| crystal | symmetry | method | E_f [eV/atom] | experiment |
|---|---|---|---|---|
| Ag1 Se2 Tl1 | Cmcm | r2SCAN meta-GGA | -0.10 | - |
| Au1 Hg2 | P63/mmc | r2SCAN+rVV10 | 0.09 | - |
| Cu2 Rh1 Se4 Si1 | I-42m | HSE06 hybrid DFT | -0.34 | - |
| Bi3 F13 Ti1 | Cmcm | r2SCAN meta-GGA | -2.88 | - |
| As2 Ca1 Si1 | I-42d | r2SCAN meta-GGA | -0.70 | - |
| zinc orthotellurate | R-3 | r2SCAN meta-GGA | -1.44 | - |
| Cs3 P2 Ru4 Si2 Th1 | P4/nmm | r2SCAN+rVV10 | -0.73 | - |
| lead pyrotantalate | Ima2 | r2SCAN+rVV10 | -2.54 | - |
| Ba7Sr16CaFe16N32 | P1 | r2SCAN meta-GGA | -0.67 | - |
| Ag3 Pt1 | P63/mmc | r2SCAN meta-GGA | 0.00 | - |
| N20 O7 Zr24 | P-31m | r2SCAN meta-GGA | -2.22 | - |
| Cd5 O1 S4 | I-4m2 | r2SCAN meta-GGA | -0.85 | - |
| La2 O4 Si1 Te1 | Pbcm | r2SCAN meta-GGA | -3.24 | - |
| Br1 F1 Ga2 La5 Ni2 Pt1 Si3 | R3m | r2SCAN+rVV10 | -1.30 | - |
| TaMn6Si6 | P6/mmm | r2SCAN meta-GGA | -0.35 | - |
| As1 Au5 Cu1 | P4/mmm | DFT (PBEsol) | 0.09 | - |
| AgPtO(AsO4) | C2/c | r2SCANh | -0.78 | - |
| Al9 Co10 Mn1 | I4/m | r2SCAN meta-GGA | -0.49 | - |
| Ir2 S1 Sn1 Te2 | Pc | r2SCAN+rVV10 | -0.45 | - |
| CuO2 | P21/c | r2SCAN+U+rVV10 | -0.41 | - |
| Cu1 Ni17 Se2 Sn4 Te2 | P4mm | r2SCAN meta-GGA | -0.15 | - |
| In1 Mg1 Ni1 Pd1 | F-43m | r2SCAN meta-GGA | -0.42 | - |
| Na3 O1 Sb1 | P-1 | r2SCAN+rVV10 | -1.05 | - |
| Zr6C3Bi2H4 | R-3m | r2SCAN meta-GGA | -0.82 | - |
| Hf22 Mg1 N16 O24 U1 | Pm | r2SCANh | -2.95 | - |
| zirconium ditelluride | P63mc | r2SCAN+rVV10 | -1.05 | ZrTe2 (P-3m1): formation enthalpy -294.1 kJ/mol, or -1.016 eV/atom (powder, 298.15 K, fluorine combustion calorimetry) |
| Ag3 F12 Zn4 | Im-3 | r2SCAN meta-GGA | -2.08 | - |
| Si13Se2 | P-4m2 | r2SCAN+rVV10 | -0.06 | - |
| Bi4Ru6O19 | P1 | r2SCAN meta-GGA | -1.14 | - |
| Ag1 Br1 Se1 Zn1 | Pca21 | r2SCAN+rVV10 | -0.59 | - |
| Al5 In7 Sn3 Zr5 | F222 | DFT-LDA | -0.36 | - |
| ditungsten trinitride | R-3m | r2SCAN meta-GGA | -0.12 | - |